{"formula": "scheelite-type CaF4Zn", "xc": "PBE", "mean atomic volume [Å3/atom]": 13, "expt.": "volume 13.00 Å³/atom (diffraction)"}
{"formula": "Al4AsP3", "sg": "Amm2, #38", "case": "(001)-plane biaxial strain: -3.6%", "xc": "GFN1-xTB (tight binding)", "mean atomic volume [Å3/atom]": 21}